{"formula": "CdSb (cadmium antimonide)", "sg": "Pbca", "xc": "rVV10", "E_f [eV atom⁻¹]": -0.03, "experimental value": "formation enthalpy -14 kJ/mol (298 K, thermochemical tables)"}
{"formula": "W3MoS8", "sg": "P-6m2", "case": "electrons", "xc": "r2SCAN with spin–orbit coupling", "remark": "The undoped crystal's own electrons and holes change the coefficient by 10 μV/K or more up to 10¹⁸ per cm³ at 900 K, and the second set's often at heavier doping and lower temperature too. Those values hang on the gap, and on giving electrons and holes the same relaxation time. r2SCAN usually makes a gap too narrow", "maximum power factor divided by relaxation time at 300 K [×10¹⁰ W/(m K² s)]": 11, "maximum power factor divided by relaxation time at 600 K [×10¹⁰ W/(m K² s)]": 30, "maximum power factor divided by relaxation time at 900 K [×10¹⁰ W/(m K² s)]": 51}
{"formula": "Rb₂CdSe₂O₆", "sg": "R3̄m", "case": "Rbᵢ, in the growth that favours it most", "xc": "r2SCAN with HSE06 band edges", "remark": "further charges may be stable", "formation energy E_f of the defect with charge +1 for a Fermi level at the top of the valence band [eV]": -0.02}
{"formula": "B3AsO6", "sg": "C2", "xc": "r2SCAN", "root-mean-square displacement of boron atoms along a at 298 K [angstrom]": 0.075, "root-mean-square displacement of boron atoms along b at 298 K [angstrom]": 0.095, "square root of the c-axis mean-square displacement (MSD) of B at 298 K [angstrom]": 0.074, "root-mean-square displacement of arsenic atoms along a at 298 K [angstrom]": 0.082, "root-mean-square displacement of arsenic atoms along b at 298 K [angstrom]": 0.080, "square root of the c-axis mean-square displacement (MSD) of As at 298 K [angstrom]": 0.108}
{"formula": "Au₂Ca₃Sb₂", "sg": "C2/m", "case": "Mössbauer hyperfine parameters of 197Au", "xc": "r2SCAN+rVV10", "electric quadrupole splitting at the gold nucleus [mm/s]": 3.38, "V_zz(Au) [×10²¹ V/m²]": 31.3, "Au-site field-gradient asymmetry parameter": 0.32}
{"formula": "NiIrSe4", "sg": "P2/m", "case": "193Ir Mössbauer spectrum", "xc": "r2SCAN+rVV10", "electric quadrupole splitting at the iridium nucleus [mm/s]": 1.69, "V_zz(Ir) [×10²¹ V/m²]": 10.1, "Ir-site field-gradient asymmetry parameter": 0.75}
{"formula": "AuSbF6", "sg": "P-1", "case": "197Au Mössbauer spectrum", "xc": "r2SCAN", "electric quadrupole splitting at the gold nucleus [mm/s]": -1.21, "V_zz(Au) [×10²¹ V/m²]": -10.3, "Au-site field-gradient asymmetry parameter": 0.85}
{"formula": "Mg2RhIrO6", "sg": "R3", "xc": "r2SCAN", "square root of the c-axis mean-square displacement (MSD) of O at 298 K [angstrom]": 0.077, "square root of the mean-square displacement (MSD) of O along an axis normal to c at 298 K [angstrom]": 0.069}
{"formula": "SnGaBa₂", "sg": "P2₁/m", "xc": "r2SCAN", "Curie-Weiss temperature θ_CW [K]": -11}
{"formula": "Fe₂Mg₃Y₂", "sg": "Cmmm", "xc": "r2SCAN with spin–orbit coupling", "yttrium orbital moment m_orb for S ∥ c [μB]": -0.007, "iron orbital moment m_orb for S ∥ c [μB]": 0.052, "orbital moment μ_L of Y for spins parallel to the a axis [μB]": -0.010, "orbital moment μ_L of Fe for spins parallel to the a axis [μB]": 0.054}
{"formula": "FeZrGe₂", "sg": "P4/nmm", "xc": "r2SCAN", "AFM ordering temperature (T_N) [K]": 672, "bandwidth of the spin-wave dispersion [meV]": 693}
{"formula": "CuSbP₂O₈", "sg": "P2₁/m", "xc": "r2SCAN shifted to the HSE06 gap", "RI at 589 nm": 1.06}